Task: estimate the HSE06 result for CaCN2 (#166).
Answer: calculated min. direct gap 5.63 eV and calculated E_gap with SO coupling 4.81 eV

Q: What does HSE06 give for vacancy-ordered double perovskite Cs2HfCl6?
A: The calculated min. direct gap is 5.53 eV, the calculated E_gap with SO coupling is 5.44 eV and the calculated minimum direct band gap with spin-orbit coupling is 5.44 eV.
Experiment gives it an optical gap of 5.6 eV (powder, photoluminescence excitation maximum of the intrinsic 375 nm emission).

Task: estimate the r²SCAN+U result for CsFePO4 (#4).
Answer: calculated min. direct gap 3.06 eV

Q: What does HSE06 give for Li2NpSnSe4 (P2/m)?
A: The calculated min. direct gap is 0.64 eV.

Q: What does HSE06 give for KPb2NpBr8 (#10)?
A: The calculated min. direct gap is 3.14 eV.

Q: What does GW (G0W0@r²SCAN) give for Al2BiSb (#122)?
A: The calculated min. direct gap is 1.45 eV, the spectral weight of the quasiparticle peak at the VBM is 0.77, the Z_CBM is 0.78, the calculated E_gap with SO coupling is 1.06 eV and the calculated minimum direct band gap with spin-orbit coupling is 1.06 eV.

Q: What does r²SCAN+rVV10 give for K3SmTm2S6 (#12) (remark: 4f levels left out)?
A: The calculated min. direct gap is 3.03 eV.

Task: estimate the HSE06 result for MnPt2Se6 (C2/m).
Answer: calculated min. direct gap 0.40 eV and calculated E_gap with SO coupling 0.33 eV

Task: estimate the HSE06 result for Lu2CuB4O10 (#14).
Answer: calculated min. direct gap 3.97 eV

Task: estimate the HSE06 result for FrPbF3 (#161).
Answer: calculated min. direct gap 4.47 eV, calculated E_gap with SO coupling 3.42 eV and calculated minimum direct band gap with spin-orbit coupling 3.44 eV

Task: estimate the HSE06 result for NaSi2N3 (#36).
Answer: calculated min. direct gap 5.83 eV and calculated E_gap with SO coupling 5.76 eV

Task: estimate the HSE06 result for LiBaLuS3 (#63).
Answer: calculated min. direct gap 2.90 eV and calculated E_gap with SO coupling 2.67 eV

Q: What does HSE06 give for BaMg2Bi2 (#70)?
A: The calculated min. direct gap is 0.76 eV, the calculated E_gap with SO coupling is 0.20 eV and the calculated minimum direct band gap with spin-orbit coupling is 0.20 eV.

Task: estimate the GW (G0W0@r²SCAN) result for Mo2Se3S (#187).
Answer: calculated min. direct gap 0.93 eV, spectral weight of the quasiparticle peak at the VBM 0.74, Z_CBM 0.73, calculated E_gap with SO coupling 0.77 eV and calculated minimum direct band gap with spin-orbit coupling 0.87 eV

Q: What does GW (G0W0@r²SCAN) give for Ba3ZrTi2O9 (#164)?
A: The calculated min. direct gap is 4.05 eV, the spectral weight of the quasiparticle peak at the VBM is 0.74, the Z_CBM is 0.75, the calculated E_gap with SO coupling is 3.84 eV and the calculated minimum direct band gap with spin-orbit coupling is 3.99 eV.

Q: What does r²SCAN+rVV10 give for Fr4Pb3Cl10 (#139)?
A: The calculated min. direct gap is 2.61 eV, the calculated E_gap with SO coupling is 1.53 eV and the calculated minimum direct band gap with spin-orbit coupling is 1.53 eV.